First-principles data

Formula & Symmetry & Case & measured & Functional & Remark & Result \\
\hline
InNbWN4 & Cc & - & - & r2SCAN meta-GGA & - & volume 12.5 Å³ per atom \\
AlFe3Mg11Ag11O3F39 & R3 & - & - & r2SCAN meta-GGA & - & volume 12.1 Å³ per atom \\
ZnBaSb2 & I4/mmm & - & density = 6.12 g/cm³ (SrZnBi2 type, single crystal, X-ray density, X-ray diffraction) & r2SCAN meta-GGA & - & density 6.11 g/cm³; cohesive energy 2.89 eV/atom; states at Fermi level 0.129 per eV per atom \\
PtMnS4 & Imma & - & - & r2SCAN meta-GGA & - & calculated least direct gap 0.98 eV; calculated band gap with spin-orbit coupling 0.81 eV \\
SrCa3Cr4O8 & Pmm2 & - & - & r²SCAN+U & - & bulk modulus 108 GPa \\
AcPdO3 & Pnma & - & - & r2SCAN meta-GGA & - & formation energy -2.15 eV per atom \\
AlFe & Imma & - & AlFe (Pm-3m): ordered moment = 0 μB (for Fe) & revTPSS & - & largest atomic moment 1.94 μB; magnetisation 0.00 T; size of the spin polarisation at Fermi level 0.00 %; lead of parallel spins over the best other order -39 meV per magnetic atom \\
VSBr & P21/m & - & - & r²SCAN+rVV10 & - & density 4.10 g/cm³; energy above competing phases 27 meV/atom; cohesive energy 4.35 eV/atom \\
OsGaSr2O6 & R-3 & - & - & HSE06 hybrid DFT & - & calculated least direct gap 1.71 eV; density 7.40 g/cm³ \\
WNaSi2 & C2/m & - & - & r2SCAN meta-GGA & - & volume 18.6 Å³ per atom \\
MnTc3C & Pm-3m & - & - & r2SCAN meta-GGA & - & largest atomic moment 3.80 μB; magnetisation 0.21 T; size of the spin polarisation at Fermi level 40 %; lead of parallel spins over the best other order 260.7 meV per magnetic atom \\
ZnCd2MgSi4As8 & P-4 & light: 638, lifetime: 1, gap: HSE06, bands: semilocal & - & AMSET (on r²SCAN's bands) & - & mobility of electrons in the cell 953.3 cm²/(V s); mobility of holes in the cell 254.3 cm²/(V s) \\
Al5N4 & I-4m2 & - & - & r2SCAN meta-GGA & - & magnetic moment 0.00 μB per atom \\
FeZnO2 & Pna21 & - & - & r²SCANh & the magnetic order is undecided & magnetic moment 0.00 μB per atom \\
CaCdVO3Te & P1 & - & - & r2SCAN meta-GGA & - & largest atomic moment 0.85 μB; magnetisation 0.00 T; lead of parallel spins over the best other order -3 meV per magnetic atom \\
Zr2GaScLiN5 & P3m1 & - & - & r2SCAN meta-GGA & - & volume 12.0 Å³ per atom \\
α-Ca2SiO4 & P-3m1 & (10-10) surface & - & r2SCAN meta-GGA & - & surface energy 0.39 J/m² \\
K2CuMn2S4H & Cm & - & - & r2SCAN meta-GGA & - & volume 21.1 Å³ per atom \\
Be5BO5N & P3m1 & - & - & AFQMC on cohesion (with the RPA's size correction) & - & cohesive energy by AFQMC 6.22 eV per atom; share of the cohesive energy that comes from correlation 25 % \\
NbSc3Ag6NdKO12 & P312 & - & - & r2SCAN meta-GGA & 4f moments left out & magnetic moment 0.00 μB per atom \\
CuB2O4 & I-42d & - & volume = 8.90 Å³/atom (diffraction) & r²SCAN+U & - & volume 8.8 Å³ per atom \\
W2Th2O7 & Fd-3m & - & - & r2SCAN meta-GGA & - & calculated band gap 0.87 eV \\
TaTiO3 & P1 & - & - & r²SCAN+U & - & formation energy -2.88 eV per atom \\
AlFe4GeO8 & P213 & - & - & r2SCAN meta-GGA & - & magnetic moment 1.21 μB per atom \\